{"compound": "Hf3ZrP4I4", "space_group": "P3m1", "method": "HSEsol", "calculated band gap [eV]": 2.12}
{"compound": "Mo2S3Se", "space_group": "#8", "system": "two-dimensional crystal, 1 layer", "method": "vdW-DF", "remark": "doubtful", "ionization energy [eV]": 5.72}
{"compound": "elpasolite K2LiAlF6", "expt.": "volume = 12.06 Å³/atom (diffraction)", "method": "PBE", "volume [Å³/atom]": 12.7}
{"compound": "LaYO3", "space_group": "#10", "method": "PBEsol", "volume [Å³/atom]": 14.7}
{"compound": "Co3NiSi8", "space_group": "#65", "system": "neutral missing Si atom (next to 2 Co and 2 Ni), 24-atom cell, from the pure elements", "method": "PBE", "remark": "doubtful: it includes the strain energy of another functional's geometry", "defect formation energy [eV]": 2.24}
{"compound": "TiNbC2(11-20) slab", "space_group": "#166", "system": "4.6 Å film", "method": "PBE", "density of states within about 0.2 eV of the Fermi level [states/eV per atom]": 0.573}
{"compound": "SbTe(10-10) slab", "space_group": "#164", "system": "8.7 Å film", "method": "PBEsol", "work function [eV]": 3.99}
{"compound": "GeSiO4", "space_group": "#12", "method": "r2SCAN", "volume [Å³/atom]": 9.4}
{"compound": "C15 HfNi2", "method": "r2SCAN", "density of states within about 0.4 eV of the Fermi level [states/eV per atom]": 0.657}
{"compound": "C54 TiSi2(001) slab", "space_group": "#70", "system": "6.4 Å film", "method": "PBEsol", "surface energy [J/m2]": 2.15}
{"compound": "PbSnO2", "space_group": "#99", "system": "two-dimensional crystal, 4 layers", "method": "LDA", "cleavage energy [J/m2]": 0.75}
{"compound": "Li2Mg", "space_group": "Cmcm", "system": "(100) surface, 4.9 Å film", "method": "PBE+D3(BJ)", "work function [eV]": 2.93}
{"compound": "VNbO4", "space_group": "I-4m2", "method": "PBEsol", "volume [Å³/atom]": 11.9}
{"compound": "Ga2Al2PNSb2", "space_group": "P2", "method": "r2SCAN", "volume [Å³/atom]": 21.2}
{"compound": "Mn", "space_group": "Fm-3m", "system": "(110) surface, 12.4 Å film", "method": "MEAM (force field)", "surface energy [J/m2]": 1.52}
{"compound": "MgZn4CdO6", "space_group": "#5", "method": "HSE06@PBE", "calculated band gap [eV]": 2.44}
{"compound": "TiMoN2", "space_group": "P3m1", "system": "P substituting for N (site 4 of 4), 25% P", "method": "r2SCAN", "density of states within about 0.4 eV of the Fermi level [states/eV per atom]": 0.480, "spin polarisation near the Fermi level [%]": -1.35, "net spin moment of the cell [μB]": 0.663, "largest spin moment on one atom [μB]": 0.414}
{"compound": "Nb6AlSiC4", "space_group": "#187", "system": "B at the C position (site 2 of 2), 1 in 16", "method": "SevenNet-0 (machine-learned potential)", "substitution energy [eV]": -0.04}
{"compound": "Mo2SSe3", "space_group": "#11", "method": "optB86b-vdW", "calculated smallest direct gap [eV]": 1.111}
{"compound": "ZnGeCSe", "space_group": "#24", "system": "Ga at the Ge position, under +3% of biaxial strain in the (100) plane (on the ordered crystal's own axes), 25% Ga", "method": "PBEsol", "lattice constant a [Å]": 4.748, "lattice constant b [Å]": 5.256, "lattice constant c [Å]": 10.92, "change in volume per atom [%]": -0.004}
{"compound": "kesterite Cu2ZnSnS4", "system": "Nb at the Sn position, 1 in 4", "method": "r2SCAN", "net spin moment of the cell [μB]": 0.926, "largest spin moment on one atom [μB]": 0.810}
{"compound": "Si2CGe", "space_group": "#31", "system": "neutral Si-on-C antisite, 32-atom cell", "method": "PBE", "density of states within about 0.4 eV of the Fermi level [states/eV per atom]": 0.169}
{"compound": "Ti4Al2CN", "space_group": "#164", "system": "Sn at the Al position, 1 in 8", "method": "optB88-vdW", "density of states within about 0.4 eV of the Fermi level [states/eV per atom]": 0.427}
{"compound": "Sc2GaAlO6", "space_group": "#146", "method": "SevenNet-0 (machine-learned potential)", "volume [Å³/atom]": 10.5}
{"compound": "NiAl(001) slab", "space_group": "#198", "system": "6.9 Å film", "expt.": "bulk NiAl (CsCl structure, Pm-3m): band gap = 0 eV (metallic, no gap)", "method": "PBE", "calculated band gap [eV]": 0.00}
{"compound": "wurtzite AlP(10-10) slab", "space_group": "#186", "system": "16.8 Å film", "method": "MS2", "remark": "doubtful: it includes the strain energy of another functional's geometry", "surface energy [J/m2]": 0.94}
{"compound": "V2Pt5NiSi8", "space_group": "#6", "method": "revTPSS", "density of states within about 0.4 eV of the Fermi level [states/eV per atom]": 0.457, "spin polarisation near the Fermi level [%]": -1.08, "largest spin moment on one atom [μB]": 1.166}
{"compound": "PdNi5(001) slab", "space_group": "#10", "system": "18.3 Å film", "method": "MEAM (force field)", "surface energy [J/m2]": 1.64}
{"compound": "rutile MgF2", "space_group": "#136", "system": "neutral missing F atom, 24-atom cell", "method": "PBE", "net spin moment of the cell [μB]": 1, "largest spin moment on one atom [μB]": 0.021}
{"compound": "Al3InSb3As", "space_group": "R3m", "method": "PBEsol", "longitudinal speed of sound in a polycrystal [km/s]": 4.474, "transverse speed of sound in a polycrystal [km/s]": 2.471, "elastic Debye temperature [K]": 267.3}
{"compound": "RbThCuS3", "space_group": "#63", "system": "neutral missing Cu atom, 36-atom cell, from the pure elements", "method": "r2SCAN+D3(BJ)", "remark": "doubtful: it includes the strain energy of another functional's geometry", "defect formation energy [eV]": 1.45}
{"compound": "Be6P2BiAs", "space_group": "#42", "method": "SevenNet-0 (machine-learned potential)", "bulk modulus [GPa]": 82}